DFT results

According to r2SCAN+rVV10, Pb2CaSrCl8 in P2/m, No. 10 has an electrons per atom (filled shells, Pb 6s) of 2.0, a band centre from the valence band top (filled shells, Pb 6s) of -5.81 eV, an electrons per atom (filled shells, Pb 6p) of 1.2, an electrons per atom (filled shells, Cl 3p) of 5.6 and a band centre from the valence band top (filled shells, Cl 3p) of -1.80 eV. According to r2SCAN+rVV10, CeSe2I2 in C2/m, No. 12 has a mean Bader charge (Ce) of 1.79 e, a mean Bader charge (Se) of -0.38 e and a mean Bader charge (I) of -0.52 e. At the HSE06 level, Ga2Sr3As4 in C2/m, No. 12 shows a theoretical least direct gap of 0.26 eV, a theoretical band gap with spin-orbit coupling of 0.14 eV and a theoretical least direct gap with spin-orbit coupling of 0.26 eV. At the r²SCAN level, Co4ScGe6 in I-42m, No. 121 shows an electrons per atom (filled shells, Sc 3d) of 1.8, a band centre from the Fermi level (filled shells, Sc 3d) of -2.91 eV, an electrons per atom (filled shells, Co 3d) of 8.0, a band centre from the Fermi level (filled shells, Co 3d) of -2.38 eV, an electrons per atom (filled shells, Ge 4s) of 1.5 and a band centre from the Fermi level (filled shells, Ge 4s) of -9.34 eV. According to r²SCAN, GaRh4Sc2Ge in P4/mmm, No. 123 has a reflectance (450 nm) of 39 %, a reflectance (550 nm) of 45 %, a reflectance (633 nm) of 51 % and a reflectance (650 nm) of 52 %. According to r2SCAN+rVV10, C6H5IN2O2 in P-1, No. 2 has a volume of 11.5 Å³ per atom. In experiments on C6H5IN2O2 (P-1), the volume is 12.03 Å³/atom (150 K, diffraction). According to r2SCAN+rVV10, BiZnBa2Sb in Cmc2_1, No. 36 has a gap slope with pressure of 55.4 meV/GPa, a theoretical gap slope with log volume of -1.75 eV, a theoretical least direct gap slope with log volume of -1.75 eV and a hydrostatic bulk modulus of 31.7 GPa. At the r²SCAN level, GaRh5Sc4 in P4/mmm, No. 123 shows an interband ε2 (0.5 eV) of 119, an interband ε2 (0.75 eV) of 72, an interband ε2 (1 eV) of 43, an interband ε2 (1.25 eV) of 25, an interband ε2 (1.5 eV) of 18 and an interband ε2 (2 eV) of 13. At the r2SCAN+rVV10 level, IrBrCl6 in C2/c, No. 15 shows an electrons per atom (filled shells, Ir 5d) of 6.9, a band centre from the valence band top (filled shells, Ir 5d) of -3.89 eV, an electrons per atom (filled shells, Br 4p) of 4.8, a band centre from the valence band top (filled shells, Br 4p) of -2.16 eV, an electrons per atom (filled shells, Cl 3p) of 5.2 and a band centre from the valence band top (filled shells, Cl 3p) of -2.58 eV. At the r2SCAN+rVV10 level, AuLa4Br5 in C2/m, No. 12 shows a mean Bader charge (La) of 1.57 e, a mean Bader charge (Au) of -2.31 e and a mean Bader charge (Br) of -0.80 e. At the r2SCAN+rVV10 level, BaIrSb in P213 shows an electrons per atom (filled shells, Ba 5p) of 6.0, a band centre from the Fermi level (filled shells, Ba 5p) of -13.64 eV, an electrons per atom (filled shells, Ir 5d) of 8.5, a band centre from the Fermi level (filled shells, Ir 5d) of -2.21 eV, an electrons per atom (filled shells, Sb 5s) of 1.7 and a band centre from the Fermi level (filled shells, Sb 5s) of -9.90 eV. According to r2SCAN+U, NbCo2Sr3O9 in C2, No. 5 has a formation energy of -2.48 eV per atom. According to r²SCAN, CoFe3Ti4 in Pmmm, No. 47 has a mean Bader basin volume (Ti) of 9.8 Å³, a mean Bader basin volume (Fe) of 16.4 Å³ and a mean Bader basin volume (Co) of 16.4 Å³. According to r2SCAN+rVV10, PtTe in R-3m has an electrons per atom (filled shells, Pt 5d) of 8.9, a band centre from the Fermi level (filled shells, Pt 5d) of -3.49 eV, an electrons per atom (filled shells, Te 5s) of 1.9, a band centre from the Fermi level (filled shells, Te 5s) of -11.80 eV, an electrons per atom (filled shells, Te 5p) of 4.0 and a band centre from the Fermi level (filled shells, Te 5p) of -3.74 eV. According to r2SCAN+rVV10, Ba8P4OF2 in I4/mmm has a nearest neighbours (Ba–O) of 2.52 Å, a nearest neighbours (Ba–F) of 2.56 Å and a nearest neighbours (Ba–P) of 3.16 Å. According to r²SCAN, Sn2Ag2Sr in P4/nmm, No. 129 has a mean Bader charge (Sr) of 1.43 e, a mean Bader charge (Ag) of -0.54 e and a mean Bader charge (Sn) of -0.17 e.